First-principles data

Si₅C₃ (space group Pm, #6), +1% uniaxial strain along [100] / PET-MAD-S 1.6 (machine-learned potential) / volume: 13 Å³ per atom
GeSnO₃ (space group Pm-3m, #221) / GGA-PBE / volume: 14 Å³ per atom
Li₂PtGa (space group F-43m, #216) / GGA-PBEsol / volume: 14 Å³ per atom [measured: volume = 13.97 Å³/atom (diffraction)]
CdZnTe2 (space group P3m1) / GGA-PBE / volume: 33 Å³ per atom
SnO₂ (space group P4₂/nmc, #137) / GGA-PBE / volume: 12 Å³ per atom [measured: SnO2 (P42/mnm): volume = 11.92 Å³/atom (diffraction)]
La₂HfN₂S₂ (space group P-6m2, #187) / r²SCAN / volume: 20 Å³ per atom
Ca4CI4 (space group I4/mmm), at 4.5 GPa / r²SCAN / volume: 27 Å³ per atom
Mo₂Ru₃ (space group R-3m, #166) / GGA-PBE / volume: 15 Å³ per atom
TaIrAl₂ (space group I-4m2, #119), -1.2% uniaxial strain along [110] / MACE-MPA-0 (machine-learned potential) / volume: 15 Å³ per atom
SiO₂ (space group P3₁21, #152), at 5 GPa / non-SCC DFTB (tight binding) / volume: 11 Å³ per atom [measured: SiO2 (P3121) at ambient pressure: volume = 12.58 Å³/atom (diffraction)]
CSi₃ (space group Fmm2, #42) / optB88-vdW / volume: 16 Å³ per atom
MoReS4 (space group Pmma) / PBE+D3(BJ) / volume: 17 Å³ per atom